First-principles data

Task: estimate the r2SCAN+rVV10 result for 24R-SiC.
Answer: shear modulus μ 203 GPa and modulus of elasticity in tension 470 GPa
In experiments on SiC (phase not stated), the Young's modulus is 450 GPa (approximate). In experiments on SiC (α, P63mc), the shear modulus is 191 GPa (polycrystal, dynamic resonance).

Q: What does r²SCAN give for Sr2GaN (Cmcm)?
A: The shear modulus μ is 21 GPa and the modulus of elasticity in tension is 53 GPa.

Task: estimate the r²SCAN result for Co₉Se₈ (Fm3̄m, cubic).
Answer: shear modulus μ 47 GPa and modulus of elasticity in tension 108 GPa

Q: What does r²SCAN give for ω-Zr (P6/mmm, hexagonal)?
A: The shear modulus μ is 50 GPa and the modulus of elasticity in tension is 129 GPa.
Measurements on Zr (P6/mmm) find a shear modulus of 45.1 GPa (ultrasonic interferometry at 6.9-10.9 GPa) and a Young's modulus of 118.3 GPa (ultrasonic velocities).

Q: What does r2SCAN+rVV10 give for Sr(OH)₂·H₂O (Pmc2₁, orthorhombic)?
A: The shear modulus μ is 23 GPa and the modulus of elasticity in tension is 61 GPa.

Q: What does r²SCAN give for Nb2Cu2Be15 (R-3m)?
A: The shear modulus μ is 142 GPa and the modulus of elasticity in tension is 325 GPa.

Q: What does r2SCAN+rVV10 give for KSnCl3 (Pm-3m)?
A: The shear modulus μ is 9 GPa and the modulus of elasticity in tension is 25 GPa.

Q: What does r²SCAN give for Sn₆Fe₆Lu (P6/mmm, hexagonal)?
A: The shear modulus μ is 65 GPa and the modulus of elasticity in tension is 161 GPa.

Q: What does r²SCAN give for CaAsP₂ (P1̄, triclinic)?
A: The shear modulus μ is 31 GPa and the modulus of elasticity in tension is 77 GPa.

Task: estimate the r²SCAN result for Mg₂SrN₂ (P3̄m1, trigonal).
Answer: shear modulus μ 78 GPa and modulus of elasticity in tension 186 GPa

Q: What does r²SCAN give for chalcopyrite GaCuSe₂?
A: The shear modulus μ is 32 GPa and the modulus of elasticity in tension is 84 GPa.

Task: estimate the r²SCAN result for Nb₂Ti₃Ge₃ (P6₃/mcm, hexagonal).
Answer: shear modulus μ 67 GPa and modulus of elasticity in tension 175 GPa

Q: What does r²SCAN give for ordered K₀.₅Na₀.₅OH (I4/mcm, tetragonal)?
A: The shear modulus μ is 16 GPa and the modulus of elasticity in tension is 42 GPa.

Q: What does r2SCAN+rVV10 give for SbAsTeSe₂ (R3m, rhombohedral)?
A: The shear modulus μ is 23 GPa and the modulus of elasticity in tension is 58 GPa.

Q: What does r²SCAN give for AlYTb (Pnma, orthorhombic) (non-spin-polarized)?
A: The shear modulus μ is 30.4 GPa and the modulus of elasticity in tension is 77.2 GPa.

Task: estimate the r²SCAN result for Ni3Sn-type Al₃La.
Answer: shear modulus μ 42 GPa and modulus of elasticity in tension 103 GPa

Task: estimate the r2SCAN+U result for UCrO₄ (Pbcn, orthorhombic).
Answer: shear modulus μ 73 GPa and modulus of elasticity in tension 195 GPa

Q: What does r2SCAN+rVV10 give for cubic SnTe?
A: The shear modulus μ is 31.8 GPa and the modulus of elasticity in tension is 78 GPa.
As measured, it has a shear modulus of 20.8 GPa (isotropic average of measured elastic constants) and a Young's modulus of 51.2 GPa (ultrasonic pulse echo).

Q: What does r²SCAN give for MgLiH₃ (R3c, rhombohedral)?
A: The shear modulus μ is 35 GPa and the modulus of elasticity in tension is 83 GPa.

Q: What does r²SCAN give for NaSb₃O₄I₂ (Amm2, orthorhombic)?
A: The shear modulus μ is 27 GPa and the modulus of elasticity in tension is 67 GPa.

Task: estimate the r2SCAN+rVV10 result for SnTl₂Sb₂Se₆ (P3̄, trigonal).
Answer: shear modulus μ 14 GPa and modulus of elasticity in tension 37 GPa

Q: What does r²SCAN give for AgLi₃F₆ (R3, rhombohedral)?
A: The shear modulus μ is 27 GPa and the modulus of elasticity in tension is 70 GPa.

Task: estimate the r²SCAN result for FeB-type LaSi (Pnma, orthorhombic).
Answer: shear modulus μ 41 GPa and modulus of elasticity in tension 103 GPa

Task: estimate the r2SCAN+rVV10 result for Al₄SiC₄ (P6₃mc, hexagonal).
Answer: shear modulus μ 136 GPa and modulus of elasticity in tension 326 GPa